DFT results

Q: What does DFT-PBEsol give for orthorhombic TiTaRuCo (Pmmm)?
A: The direction-averaged Drude plasma frequency is 4.627 eV, the ⟨ρλ⟩ (orientational average) is 10.70 10⁻¹⁶ Ω m², the Voigt-Reuss-Hill Poisson ratio ν_VRH is 0.340, the longitudinal wave velocity of the polycrystalline aggregate is 5.437 km s⁻¹, the polycrystalline shear wave velocity is 2.678 km s⁻¹ and the θ_D from elastic constants is 369.4 K.

Task: estimate the DFT-PBE result for orthorhombic Ge3TiO8 (Cmmm).
Answer: formation energy -1.4 eV atom⁻¹

Task: estimate the PET-OMat-S (machine-learned potential) result for B3 zinc oxide.
Answer: longitudinal wave velocity of the polycrystalline aggregate 5.795 km s⁻¹, polycrystalline shear wave velocity 2.750 km s⁻¹ and θ_D from elastic constants 397.9 K
Experimentally, ZnO (P63mc) has a transverse speed of sound of 2.84 km/s (Voigt-Reuss-Hill average of measured elastic constants) and a Debye temperature of 416 K. Experimentally, ZnO (zincite, P63mc) has a longitudinal speed of sound of 6.4 km/s.

Task: estimate the DFT-PBEsol result for rhombohedral ordered Al0.8In0.2N (R-3m).
Answer: electron effective mass m* 0.48 m₀

Task: estimate the DFT-r2SCAN result for a sheet of Sn5S9Se (+1% biaxial strain in its plane) (remark: doubtful).
Answer: conduction band minimum below the vacuum level 5.2 eV

Q: What does PET-OMAD-S+D3(BJ) (machine-learned potential) give for monoclinic ordered AlTe0.375Se0.375S0.25 (Pm)?
A: The compression modulus is 33 GPa.

Q: What does DFT-PBE give for zinc blende silicon carbide?
A: The atomic volume is 11 A^3/atom.
In the lab, it shows a volume of 10.35 Å³/atom (diffraction).

Task: estimate the DFT-PBE result for trigonal CoCu5Sn6 (P-3m1) (-1% uniaxial strain along [1-100]).
Answer: a 4.109 Å, unit-cell edge length c 15.35 Å, crystal density 7.996 g cm⁻³, average nearest-neighbor distance 2.613 Å, shortest Co–neighbor distance in the first coordination shell 2.519 Å and first-shell Co bond distance (max.) 2.643 Å

Q: What does PET-OMAD-S (machine-learned potential) give for cubic ScGe2TaS6 (Fm-3m)?
A: The formation energy is -0.4 eV atom⁻¹.

Q: What does CHGNet 0.3.0 (machine-learned potential) give for orthorhombic potassium triselenide (K2Se3) (Cmc2_1) (remark: doubtful: it relaxed to a cell whose proportions differ from the given one's by over 8%)?
A: The atomic volume is 34 A^3/atom.
Experiment gives it a volume of 30.89 Å³/atom (diffraction).

Task: estimate the PBE0@PBE result for orthorhombic PbGeSSe (Pmc2_1).
Answer: calculated bandgap 1.8 eV

Task: estimate the PBE+D3(BJ) result for trigonal Zr3STe5 (P3m1) (-1% biaxial strain in the (0001) plane).
Answer: a 3.796 Å, unit-cell edge length c 19.45 Å, crystal density 6.455 g cm⁻³, average nearest-neighbor distance 2.809 Å, shortest S–neighbor distance in the first coordination shell 2.554 Å and first-shell S bond distance (max.) 2.554 Å

Task: estimate the WC result for orthorhombic ordered Hf0.5Zr0.5Se2 (Cmmm) (remark: doubtful: it includes the strain energy of another functional's geometry).
Answer: formation energy -1.2 eV atom⁻¹

Task: estimate the GW (G₀W₀@PBE) result for cubic ordered PbHf0.5Ti0.5O3 (Fm-3m) (+0.75% biaxial strain in the (001) plane).
Answer: calculated bandgap 2.7 eV

Q: What does DFT-PBE give for Hf4O7Te (Pmm2) (remark: doubtful: the gap is so narrow that the bands may be crossed or inverted)?
A: The calculated lowest direct bandgap is 0.290 eV.

Task: estimate the HSEsol result for an atomically thin sheet of copper(II) chloride (CuCl2).
Answer: highest spin moment of any atom 0.603 Bohr magnetons

Q: What does DFT-r2SCAN give for orthorhombic ordered NiGe0.5Si0.5 (Pmc2_1) (-2.4% uniaxial strain along [100])?
A: The N(E_F) is 0.292 states/eV per atom.

Q: What does HSE06@PBE give for rhombohedral strontium germanate (SrGeO3) (R32) (at 15 GPa)?
A: The calculated lowest direct bandgap is 3.678 eV.
In the lab, SrGeO3 (cubic perovskite, Pm-3m) at ambient pressure shows a smallest direct gap of 3.5 eV.

Q: What does DFT (LDA) give for TiSi3O8 (C2/m) (on the lattice of GeSi3O8)?
A: The electron effective mass m* is 2.16 m₀.

Task: estimate the MACE-MPA-0 (machine-learned potential) result for antifluorite Li2S (Fm-3m).
Answer: atomic volume 16 A^3/atom
In experiments on it, the volume is 15.62 Å³/atom (diffraction).

Task: estimate the DFT-PBEsol result for monoclinic ordered Ge1.5Si1.5P4 (Pm) (remark: doubtful).
Answer: density of electronic states g(E) within roughly 0.4 eV on either side of the Fermi level 0.206 states/eV per atom

Q: What does DFT-PBEsol give for rhombohedral Y2Sc2GaN5 (R3m)?
A: The crystal density is 5.615 g cm⁻³, the average nearest-neighbor distance is 2.274 Å, the a is 3.262 Å, the unit-cell edge length c is 39.22 Å and the avg. NN distance at the Ga site (6 neighbors) is 2.212 Å.

Task: estimate the DFT-PBE result for rhombohedral ordered Mg0.5Cd0.5SnO3 (R3) (at 6 GPa).
Answer: atomic volume 12 A^3/atom

Task: estimate the GLLB-SC result for Mg4GeSiO8 (P3m1) (remark: doubtful: the differences between the cells may be largely numerical noise or rounding).
Answer: electron effective mass m* 0.51 m₀